At the PBEsol level, RuMn$_{3}$Y$_{2}$Si$_{4}$ (#115) shows a cell volume per atom of 15.5 A^3/atom. At the PET-OMAD-S (machine-learned potential) level, InGeP (P63mc) (-4.5% biaxial strain in the (11-20) plane) shows a cell volume per atom of 20.4 A^3/atom. At the optB88-vdW level, alpha-WLa$_{2}$O$_{6}$ (-2.25% biaxial strain in the (001) plane) shows a cell volume per atom of 14.9 A^3/atom. Experiment gives unstrained WLa2O6 (Pmn21) a volume of 15.04 Å³/atom (298 K, diffraction). At the PBEsol level, ZnZrMg (#129) shows a cell volume per atom of 19.1 A^3/atom. According to SevenNet-0 (machine-learned potential), Ga$_{2}$Mn$_{2}$Y (#129) has a cell volume per atom of 17.9 A^3/atom. At the rSCAN level, CsAu (Pm-3m) (at 4 GPa) shows a cell volume per atom of 32.8 A^3/atom. Experimentally, CsAu (Pm-3m) at ambient pressure has a volume of 38.60 Å³/atom (293 K, diffraction). At the HSE06 level, YbSbO4 (I41/amd) shows a cell volume per atom of 14.0 A^3/atom. At the rev-vdW-DF2 level, YOI (#166) (+1.2% biaxial strain in the (0001) plane) shows a cell volume per atom of 23.8 A^3/atom.